{"formula": "theta-alumina", "case": "(001) in-plane biaxial strain of +3%", "xc": "DFT-PBEsol", "atomic volume [Å³/atom]": 9.9, "lab value": "unstrained Al2O3 (C2/m): volume 9.37 Å³/atom (diffraction)"}
{"formula": "CeFe4P12", "sg": "Im-3", "case": "on the lattice of CeOs4P12", "xc": "DFT (LDA)", "mean nearest-neighbour distance [Å]": 2.332, "mean bond length between the Fe site and its 6 nearest neighbours [Å]": 2.287}
{"formula": "TiNbCo6", "sg": "P-6m2", "case": "+0.75% shear strain between [0001] and [1-100]", "xc": "DFT-PBEsol", "mean nearest-neighbour distance [Å]": 2.437, "minimum distance from Ti to its nearest neighbors [Å]": 2.529, "d_max from Ti to its first coordination shell [Å]": 2.548}
{"formula": "SnHfSi2O8", "sg": "#119", "xc": "SCAN", "remark": "doubtful: it includes the strain energy of another functional's geometry", "heat of formation [eV/atom]": -2.95}
{"formula": "InSc2N3", "sg": "#71", "xc": "SevenNet-0+D3(BJ) (machine-learned potential)", "GH [GPa]": 100.2, "isotropic Young's modulus in the Voigt–Reuss–Hill (VRH) scheme [GPa]": 255.6, "Poisson's ratio (Voigt–Reuss–Hill average)": 0.276, "longitudinal sound speed in the polycrystalline material [km/s]": 7.425, "shear sound speed (polycrystalline) [km/s]": 4.133, "Debye temperature ΘD from the average sound velocity [K]": 604.5}
{"formula": "CsGeBrI2", "sg": "P4/mmm", "case": "on the lattice of CsGeClI2", "xc": "rev-vdW-DF2", "lowest zone-centre optic mode frequency (negative when imaginary) [cm^-1]": -101.5}
{"formula": "MoW", "sg": "#12", "case": "[010] axis strained uniaxially by +0.5%", "xc": "DFT-PBEsol", "cell length a [Å]": 5.429, "length of lattice vector b [Å]": 17.85, "lattice parameter c [Å]": 2.722, "mass per unit volume [g/cm3]": 14.95, "mean nearest-neighbour distance [Å]": 2.714, "minimum distance from W to its nearest neighbors [Å]": 2.715}
{"formula": "In6TeO12", "sg": "R-3", "xc": "SCAN", "atomic volume [Å³/atom]": 12.3}
{"formula": "AlScYN3", "sg": "#44", "case": "uniaxial ε_[001] = +2.4%, ε⊥ = 0", "xc": "DFT-PBEsol", "calculated band gap Eg [eV]": 0.40}
{"formula": "Fe4LuSrO7", "sg": "#9", "xc": "DFT (r2SCAN)", "maximum local spin moment [μB]": 3.880}
{"formula": "hafnium disulfide", "case": "ultrathin sheet", "xc": "DFT-PBE", "ionization potential (IP) [eV]": 6.42}
{"formula": "WMoS6", "sg": "#99", "xc": "PET-OMAD-S (machine-learned potential)", "remark": "doubtful: it relaxed to a cell whose proportions differ from the given one's by over 8%", "lowest zone-centre optic mode frequency (negative when imaginary) [cm^-1]": -92.07}
{"formula": "molybdenum disulfide", "case": "ultrathin sheet, under an in-plane biaxial strain of +1.2%", "xc": "WC", "E(ε) − E(0) [meV per atom]": 3.938, "average in-plane stress (tensile positive) [N/m]": 1.978}
{"formula": "CuZn2As2O8", "sg": "P-1", "case": "+1.5% biaxial strain in the (010) plane", "xc": "DFT-PBEsol", "atomic volume [Å³/atom]": 12.3, "lab value": "unstrained CuZn2As2O8 (P-1): volume 12.06 Å³/atom (diffraction)"}
{"formula": "BaCsBr3", "sg": "#62", "xc": "DFT (r2SCAN)", "mass per unit volume [g/cm3]": 4.054, "mean nearest-neighbour distance [Å]": 3.299, "cell length a [Å]": 8.658, "length of lattice vector b [Å]": 5.010, "lattice parameter c [Å]": 19.26, "mean bond length between the Ba site and its 6 nearest neighbours [Å]": 3.281, "lab value": "BaCsBr3 (phase not stated): density 3.8 g/cm³ (single crystal, Eu-doped)"}
{"formula": "Al2InPt", "sg": "#164", "xc": "DFT-PBEsol", "atomic volume [Å³/atom]": 20.0}
{"formula": "GaAlInN3", "sg": "#8", "xc": "r2SCAN+D3(BJ)", "remark": "doubtful", "hole effective mass mh* harmonically averaged over directions [m_e]": 0.517}
{"formula": "Ge5SiN8", "sg": "F-43m", "case": "+0.5% uniaxial strain along [001]", "xc": "DFT-PBE", "mass per unit volume [g/cm3]": 5.995, "mean nearest-neighbour distance [Å]": 1.900, "minimum distance from Si to its nearest neighbors [Å]": 1.830, "d_max from Si to its first coordination shell [Å]": 1.830, "mean lateral strain ε_lat [%]": -0.141}
{"formula": "Zn4MgSe3Te2", "sg": "#160", "xc": "DFT-PBEsol", "mass per unit volume [g/cm3]": 5.096, "mean nearest-neighbour distance [Å]": 2.486, "cell length a [Å]": 4.153, "lattice parameter c [Å]": 50.91, "mean bond length between the Zn site and its 4 nearest neighbours [Å]": 2.530}
{"formula": "GaScO3", "sg": "#155", "xc": "hybrid DFT (HSE06)", "calculated band gap Eg [eV]": 5.41}
{"formula": "AgAuPt2", "sg": "#10", "case": "(001) in-plane biaxial strain of +1.5%", "xc": "PET-OMat-S (machine-learned potential)", "E(ε) − E(0) [meV per atom]": 6.220, "avg. in-plane stress (+ = tension) [GPa]": 3.864}
{"formula": "MoHfSi", "sg": "#62", "xc": "DFT-PBEsol", "d_max from Si to its first coordination shell [Å]": 2.879}
{"formula": "ZrSiS4", "sg": "#65", "xc": "DFT-PBE", "mass per unit volume [g/cm3]": 3.385, "mean nearest-neighbour distance [Å]": 2.372, "cell length a [Å]": 8.294, "length of lattice vector b [Å]": 8.448, "lattice parameter c [Å]": 3.466, "average S-site bond length (first coordination sphere) [Å]": 2.339}
{"formula": "Lu2S3", "sg": "R-3c", "case": "-1% uniaxial strain along [11-20]", "xc": "DFT-PBEsol", "calculated direct gap Eg,dir [eV]": 2.604}
{"formula": "BiHfSrKO6", "sg": "#216", "case": "(111) in-plane biaxial strain of -1.5%", "xc": "DFT-PBE", "cell length a [Å]": 8.303, "mass per unit volume [g/cm3]": 7.084, "mean nearest-neighbour distance [Å]": 2.224, "minimum distance from Sr to its nearest neighbors [Å]": 2.851, "d_max from Sr to its first coordination shell [Å]": 3.077, "out-of-plane strain normal to (111) [%]": 1.305}
{"formula": "Si5GeN8", "sg": "#9", "case": "uniaxial ε_[100] = -2.4%, ε⊥ = 0", "xc": "DFT (r2SCAN)", "calculated band gap Eg [eV]": 5.03}
{"formula": "SnCdO2", "sg": "#123", "xc": "SCAN", "remark": "doubtful: it includes the strain energy of another functional's geometry", "heat of formation [eV/atom]": -1.00}
{"formula": "Ga3Pd2La", "sg": "#191", "xc": "CHGNet 0.3.0 (machine-learned potential)", "atomic volume [Å³/atom]": 18.9, "lab value": "volume 18.29 Å³/atom (diffraction)"}
{"formula": "tungsten phosphide", "sg": "#187", "xc": "MACE-MPA-0 (machine-learned potential)", "GH [GPa]": 131.6, "isotropic Young's modulus in the Voigt–Reuss–Hill (VRH) scheme [GPa]": 346.2, "elastic stiffness constant C11 [GPa]": 422.6, "elastic stiffness constant C12 [GPa]": 217.0, "elastic stiffness constant C13 [GPa]": 243.0, "elastic stiffness constant C33 [GPa]": 611.4}
{"formula": "novgorodovaite (CaCH2O3Cl)", "case": "(001) in-plane biaxial strain of -0.5%", "xc": "DFT-PBEsol", "remark": "doubtful", "me* [m_e]": 3.37}
{"formula": "ZrHfS4", "sg": "#115", "xc": "RPBE", "calculated band gap Eg [eV]": 0.89}
{"formula": "Ti7CN6", "sg": "R-3m", "case": "+1.2% uniaxial strain along [0001]", "xc": "DFT-PBE", "electronic density of states near the Fermi level (within about 0.4 eV) [states/eV per atom]": 0.406, "E(ε) − E(0) [meV per atom]": 1.726, "uniaxial tensile stress (negative in compression) [GPa]": 4.909}